Computed values

1. orthorhombic Ag2SiSeTe2 [Cmc21], -1.6% isotropic strain within the (100) plane: PBEsol atomic volume 27 Å^3/atom
2. monoclinic Lu2Mo2C3 [C2/m], +0.75% isotropic strain within the (001) plane: r²SCAN atomic volume 14 Å^3/atom
3. rhombohedral Cu6Ge [R-3m]: MACE-MPA-0 (machine-learned potential) atomic volume 13 Å^3/atom
4. CsRbSn2O3 [R-3m]: HSE06 atomic volume 25 Å^3/atom
5. monoclinic ZrPt2Se5Te [Cm]: r2SCAN+rVV10 atomic volume 24 Å^3/atom
6. monoclinic Pb2LaNbO6 [C2/m]: HSE06 atomic volume 16 Å^3/atom
7. orthorhombic V3PtB4 [Pmmm], +1.5% isotropic strain within the (001) plane: PBEsol atomic volume 9 Å^3/atom
8. Cr3Ge [Fm-3m]: LDA (remark: doubtful) atomic volume 11 Å^3/atom
9. trigonal Hf2CN4 [P-3m1], +3% isotropic strain within the (0001) plane: r²SCAN atomic volume 13 Å^3/atom
10. Cu5NiAl6 [Cmmm]: r²SCAN atomic volume 13 Å^3/atom
11. Zr5BSn3 [P63/mcm]: r²SCAN atomic volume 21 Å^3/atom
12. trigonal SrPbTeO6 [P312]: PBEsol atomic volume 15 Å^3/atom
13. tetragonal RuCoSi [P4/nmm], -1.5% isotropic strain within the (001) plane: SevenNet-l3i5 (machine-learned potential) atomic volume 12 Å^3/atom
14. monoclinic ordered Ti0.5Zr0.5O2 [C2/m], uniaxially strained by +3% along [001]: PET-OMat-S (machine-learned potential) atomic volume 14 Å^3/atom
15. tetragonal UFe2Si2 [I4/mmm], +2.25% isotropic strain within the (001) plane: PBEsol atomic volume 14 Å^3/atom
16. monoclinic Mo3Se3S2Te [Cm]: r2SCAN+D3(BJ) atomic volume 20 Å^3/atom
17. monoclinic ordered Hf0.5Zr0.5N [C2/m], +1% isotropic strain within the (001) plane: PBEsol atomic volume 12 Å^3/atom
18. monoclinic Cu2SiSe3 [Cc]: PBEsol atomic volume 20 Å^3/atom
19. cubic Mn3Si [Pm-3n], spin-restricted: PBEsol atomic volume 11 Å^3/atom [observed: Mn3Si (Fm-3m): volume = 11.67 Å³/atom (diffraction)]
20. monoclinic C10H8N2 [P21/c]: r2SCAN+D3(BJ) atomic volume 10 Å^3/atom [observed: volume = 10.67 Å³/atom (100 K, diffraction)]
21. orthorhombic Cu2HgGeSe2Te2 [Amm2], uniaxially strained by +2.4% along [100]: PBEsol atomic volume 26 Å^3/atom
22. hexagonal K4Na2SbBi [P-6m2]: PET-MAD-S 1.6 (machine-learned potential) atomic volume 39 Å^3/atom
23. MgAc2O4 [I4/mmm]: N12 atomic volume 14 Å^3/atom
24. cubic LiBa4Nb3O12 [Im-3m]: PBEsol atomic volume 14 Å^3/atom [observed: LiBa4Nb3O12 (P63mc): volume = 13.91 Å³/atom (diffraction)]
25. A15 V3Al: HSE06 atomic volume 13 Å^3/atom
26. orthorhombic Ta3Re4Si [Pmmm]: PET-OMat-S (machine-learned potential) atomic volume 16 Å^3/atom
27. rhombohedral In2Al5P3As4 [R3m]: PBEsol atomic volume 23 Å^3/atom
28. TaCu2 [I4/mmm]: PBEsol atomic volume 13 Å^3/atom
29. tetragonal Mn3Fe3PtNi [P4mm]: PET-OMat-S (machine-learned potential) atomic volume 12 Å^3/atom
30. monoclinic C4H3Cl2NS [P21/c], 6 GPa: HSE06+D3(BJ) atomic volume 11 Å^3/atom [observed: C4H3Cl2NS (P21/c) at ambient pressure: volume = 15.05 Å³/atom (293 K, diffraction)]
31. cubic V3W5 [Im-3m], uniaxially strained by +2.4% along [111]: MACE-MPA-0 (machine-learned potential) atomic volume 15 Å^3/atom
32. orthorhombic MoRu3 [Pmm2]: MACE-MPA-0 (machine-learned potential) atomic volume 14 Å^3/atom